Calculated properties

Crystal, Space group, System, expt., Functional, Remark, Result
Mo3NiGe4, No. 146, -, -, PBEsol, -, atomic volume 14.6 Å3/atom
CaAu2O2, I41/amd, (100) surface, -, r2SCAN+rVV10, -, γ_surf 0.75 J m-2
KNaLa16Ge8Te9, No. 156, -, -, "r2SCAN, for its lowest face", -, E_surf 0.08 J m-2
Ca17HgSb6(BO3)6(10-12) slab, No. 157, -, -, r2SCAN, may be polar, γ_surf 0.86 J m-2
NbO(AsO4), No. 62, -, -, r2SCAN, -, calculated band gap 3.89 eV
Ni3Be2, P4/mmm, -, -, r2SCAN, the magnetic order is undecided, magnetic moment 0.00 μB/atom
NaGaGeO4, No. 33, -, -, r2SCAN, -, atomic volume 14.2 Å3/atom
MgCrN2, No. 166, neutral missing N atom, -, r2SCAN, -, net moment change per monovacancy (ΔM_vac) 3 μ_B
ZrAu, No. 129, -, -, LDA, -, incompressibility 155 GPa
BaAuI, No. 62, -, -, r2SCAN+rVV10, -, atomic volume 35.0 Å3/atom
Sc10Zr5Ru10Ag9Si, No. 79, -, -, PBEsol, -, elastic shear modulus 61 GPa; Young's modulus 160 GPa
germanium(II) telluride, No. 156, -, GeTe (Fm-3m): volume 27.27 Å³/atom (diffraction), rev-vdW-DF2, -, atomic volume 28.4 Å3/atom
NbRh5Se, No. 123, -, -, r2SCAN, -, mass density 10.80 g/cm^3; energy above the convex hull of competing phases 3 meV per atom; cohesion energy 5.62 eV per atom; DOS at the Fermi level 0.70 per eV per atom
YNiTl, Pmma, interstitial H, -, r2SCAN, in a cell of 36 atoms, binding energy (BE) of one additional H atom 0.73 eV; partial atomic volume of a single added H atom -0.4 Å³
YTcN2, No. 62, -, -, r2SCAN, -, incompressibility 228 GPa
NbMo3B5, No. 63, -, -, r2SCAN, -, mass density 8.08 g/cm^3; energy above the convex hull of competing phases 7 meV per atom; cohesion energy 6.63 eV per atom; DOS at the Fermi level 0.30 per eV per atom